| formula | symmetry | theory | remark | result | expt. |
|---|---|---|---|---|---|
| half-Heusler TiCoSb | F-43m | LAK | - | net spin moment 0.00 μB/atom | - |
| orthorhombic Fe7C3 | Pnma, No. 62 | optB88-vdW | - | shear modulus of a randomly oriented polycrystal 92.0 GPa; E_iso 245 GPa; isotropic Poisson's ratio 0.332; elastic constant C11 354 GPa; elastic constant C12 170 GPa; elastic constant C13 170 GPa | - |
| Sn2P2Se6 (tin hexaselenohypodiphosphate) | P2_1/c, No. 14 | RPBE | it relaxed far from the starting structure | volume 46.4 Å3/atom | volume 25.25 Å³/atom (diffraction) |
| LiLuF4 (lutetium lithium fluoride) | I4_1/a, No. 88 | r2SCAN+rVV10 | - | volume 11.3 Å3/atom | - |
| layered caesium antimony iodide | - | HSE06+D3 | - | volume 43.4 Å3/atom | volume 45.73 Å³/atom (diffraction) |
| zinc-blende gallium monoarsenide | F-43m, No. 216 | r2SCAN+D3 | - | shear modulus of a randomly oriented polycrystal 48.5 GPa; E_iso 120 GPa; isotropic Poisson's ratio 0.235; elastic constant C11 120 GPa; elastic constant C12 52.7 GPa; elastic constant C13 52.7 GPa | shear modulus 46.6 GPa, Young's modulus 116 GPa, Poisson's ratio 0.24, C11 118.8 GPa (zinc blende), C12 53.2 GPa |
| B2 YIr | Pm-3m | r2SCAN0 | - | length of lattice vector a 3.409 Å | a = 3.4 Å |
| rock-salt cerium monosulfide | - | r2SCAN meta-GGA | - | compression modulus 76 GPa | bulk modulus 82 GPa (powder, isothermal, static compression) |
| wurtzite-stannite Cu2CdSiS4 | - | DFT-LDA | - | calculated band-gap energy 1.15 eV | band gap 2.45 eV (orthorhombic) |
| YbPO4 (ytterbium(III) phosphate) | I4_1/amd, No. 141 | AM05 | - | net spin moment 0.17 μB/atom | - |
| LiZnPO4 (lithium zinc orthophosphate) | Cc, No. 9 | RPBE | - | static dielectric constant 6.2 | - |
| spinel ZnGa2O4 | Fd-3m | revPBE+D3 | the highest polar mode's | zone-centre transverse optical phonon frequency 540 cm⁻¹ | - |
| zircon-type lutetium(III) phosphate | - | DFT-LDA | - | elastic constant C33 408 GPa; elastic constant C44 87.0 GPa; elastic constant C66 24.2 GPa | C33 382 GPa (Brillouin scattering), C44 84.6 GPa (Brillouin scattering), C66 21.7 GPa (Brillouin scattering) |
| rutile-type manganous fluoride | - | r2SCAN+rVV10 | - | ΔHf -2.91 eV atom⁻¹ | formation enthalpy -190 kcal/mol (298 K) |
| Li2EuGeS4 | I-42m, No. 121 | r2SCAN+D4 | - | ΔHf -1.43 eV atom⁻¹ | - |
| wurtzite indium mononitride | - | LAK | - | elastic constant C33 222 GPa; elastic constant C44 55.1 GPa; elastic constant C66 66.0 GPa | InN (P63mc): C33 265 GPa (film, grazing-incidence inelastic x-ray scattering), C44 55 GPa (film, grazing-incidence inelastic x-ray scattering), C66 58 GPa (film, grazing-incidence inelastic x-ray scattering) |